DFT results

Q: What does HSE06 hybrid DFT give for double perovskite Sr$_2$CaWO$_6$ [P2$_1$/c]?
A: The lattice constant a is 5.750 Å, the lattice constant b is 5.876 Å and the lattice constant c is 10.016 Å.
As measured, it has a = 5.77, b = 5.854 Å (powder X-ray diffraction, on the paper's own axes).

Task: estimate the r2SCAN+U+rVV10, with HSE06's ε∞ result for CdCl2-type NiCl2 [R-3m].
Answer: static dielectric constant 5.3

Q: What does LAK, Reuss's bound, as under hydrostatic pressure give for alunite (KAl$_3$(SO$_4$)$_2$(OH)$_6$)?
A: The bulk modulus is 64 GPa.

Task: estimate the B3LYP result for NaCl-type LiI.
Answer: isotropic shear modulus 9.49 GPa, isotropic Young's modulus 24.2 GPa, isotropic Poisson's ratio 0.275, elastic constant C11 24.7 GPa, elastic constant C12 14.5 GPa and elastic constant C13 14.5 GPa
In the lab, it shows a shear modulus of 10.89 GPa (NaCl structure, polycrystal, 298 K, Voigt-Reuss-Hill average of single-crystal constants, from single-crystal elastic constants), a Young's modulus of 27.45 GPa (NaCl structure, polycrystal, 298 K, Voigt-Reuss-Hill average of single-crystal constants, from single-crystal elastic constants), a Poisson's ratio of 0.261 (rock salt, single crystal, 295 K, Hill average of single-crystal constants, ultrasonic pulse), a C11 of 28.5 GPa (rock salt, single crystal) and a C12 of 14.3 GPa (an adiabatic constant, at room temperature).

Task: estimate the r2SCAN with independent particles and HSE06's gap result for orthorhombic perovskite LaGaO$_3$ (at the r2SCAN geometry).
Answer: electronic permittivity 4.26

Q: What does HSE06 hybrid DFT give for B2 ScAl?
A: The lattice constant a is 3.366 Å.
Experimentally, it has a = 3.45 Å (CsCl type, 298 K).

Q: What does vdW-DF3-opt2 give for orthorhombic OsB$_2$ [Pmmn]?
A: The volume is 9.2 Å³/atom.
Experiment gives it a volume of 9.18 Å³/atom (diffraction).

Q: What does optB88-vdW give for MgIn$_2$S$_4$ [Imma]?
A: The lattice constant a is 7.703 Å, the lattice constant b is 7.627 Å and the lattice constant c is 10.790 Å.

Task: estimate the r2SCAN+U result for orthorhombic perovskite NaMnF$_3$.
Answer: lattice constant a 5.756 Å, lattice constant b 7.968 Å and lattice constant c 5.506 Å
Experimentally, it has a = 5.747, b = 8.004, c = 5.548 Å (diffraction, on the paper's own axes).

Q: What does r2SCAN+rVV10 give for GdB$_6$ [Pm$\bar{3}$m]?
A: The formation energy is -0.50 eV/atom.

Task: estimate the r2SCAN+D4 result for rhombohedral KIO$_3$.
Answer: lattice constant a 6.218 Å and lattice constant c 7.849 Å

Task: estimate the optB88-vdW result for rock-salt NaF [Fm$\bar{3}$m].
Answer: TO phonon at Γ 254 cm⁻¹
Measurements on NaF (Fm-3m) find a zone-centre TO phonon of 244 cm⁻¹ (cubic).

Q: What does r2SCANh give for CdI2-type TiCl$_2$ [P$\bar{3}$m1] (remark: in its own antiferromagnetic order)?
A: The magnetic moment is 0.00 μB/atom.

Task: estimate the r2SCANh result for tetragonal LaOCl [P4/nmm] (on the r2SCAN structure).
Answer: computed least direct gap 5.47 eV

Task: estimate the PBE0 result for AgIO$_3$ [Pca2$_1$].
Answer: computed least direct gap 4.86 eV
Experimentally, it has a band gap of 3.4 eV (approximate value).

Task: estimate the QSGW with the vertex result for HgCl$_2$ [Pnma] (after r2SCAN+rVV10 structural relaxation).
Answer: computed least direct gap 5.63 eV
As measured, HgCl2 (Pnma) has a band gap of 4.4 eV.

Q: What does r2SCAN meta-GGA give for Ca$_4$GdO(BO$_3$)$_3$ [Cm]?
A: The elastic constant C33 is 167 GPa, the elastic constant C44 is 28.9 GPa and the elastic constant C66 is 52.6 GPa.

Task: estimate the PBE0 result for WB$_4$ [P6$_3$/mmc].
Answer: lattice constant a 2.941 Å and lattice constant c 10.926 Å

Task: estimate the r2SCAN+rVV10 result for dimorphite (As$_4$S$_3$).
Answer: formation energy -0.12 eV/atom

Task: estimate the HSE06 hybrid DFT result for Sr$_2$YTaO$_6$ [P2$_1$/c].
Answer: static dielectric constant 26.9
When Sr(Y0.5Ta0.5)O3 (alloy, perovskite) is measured, the static permittivity is 28 (ceramic, microwave frequency).

Task: estimate the r2SCAN meta-GGA result for danburite (CaSi$_2$B$_2$O$_8$) (r2SCAN-D4 optimized structure).
Answer: electronic permittivity 2.71

Q: What does SCAN give for Ba2YCu3O7 [Pmmm]?
A: The lattice constant a is 3.820 Å, the lattice constant b is 3.860 Å and the lattice constant c is 11.616 Å.
As measured, it has a = 3.813, b = 3.881, c = 11.633 Å (diffraction, on the paper's own axes).

Task: estimate the r2SCAN meta-GGA result for tetragonal KN3 [I4/mcm] (on the r2SCAN+rVV10 structure) (remark: of the electrons alone, at long wavelengths).
Answer: refractive index 1.59 and birefringence 0.227
Experiment gives it a size of the birefringence of 0.14 (at 589 nm, approximate value).

Q: What does r2SCAN0 give for BaTm2ZnO5 [Pnma]?
A: The lattice constant a is 12.112 Å, the lattice constant b is 5.614 Å and the lattice constant c is 6.941 Å.
When it is measured, a = 12.258, b = 5.684, c = 7.01 Å (diffraction, on the paper's own axes).

Task: estimate the vdW-DF2 result for V$_2$AlC MAX phase.
Answer: longitudinal speed of sound 8.10 km/s, transverse speed of sound 4.96 km/s and Debye temperature 701 K
Experiment gives it a longitudinal speed of sound of 7.989 km/s (polycrystal, ultrasonic speeds of sound), a transverse speed of sound of 4.91 km/s (by ultrasonic pulse echo, on a polycrystal) and a Debye temperature of 658 K (211 MAX phase, calorimetric).

Q: What does r2SCANh give for antifluorite Rb2S [Fm-3m]?
A: The computed least direct gap is 3.30 eV.

Task: estimate the MS2 result for A-type Pr$_2$O$_3$ [P$\bar{3}$m1] (remark: 4f levels left out).
Answer: computed least direct gap 4.26 eV

Q: What does SCAN give for perovskite KCuF3 [I4/mcm]?
A: The computed least direct gap is 1.70 eV.

Q: What does MS2 give for β-Ga$_2$O$_3$?
A: The lattice constant a is 12.277 Å, the lattice constant b is 3.049 Å, the lattice constant c is 5.820 Å and the cell angle β is 103.76 degrees.
In experiments on it, a = 4.982, c = 13.433 Å (298 K, on the paper's own axes).

Task: estimate the r2SCAN+rVV10 result for beta-K$_3$AlF$_6$ [I4/m].
Answer: lattice constant a 13.164 Å and lattice constant c 8.518 Å

Task: estimate the HSE06 hybrid DFT result for barite-type SrSO$_4$ (at the r2SCAN geometry) (remark: on the structure from r²SCAN).
Answer: electronic permittivity 2.62

Task: estimate the revTPSS result for Ca$_4$LaO(BO$_3$)$_3$ [Cm].
Answer: lattice constant a 8.166 Å, lattice constant b 16.066 Å, lattice constant c 3.641 Å and cell angle β 101.56 degrees
Experimentally, Ca4LaO(BO3)3 (Cm) has a = 8.168, b = 16.081, c = 3.63 Å (X-ray diffraction, on the paper's own axes).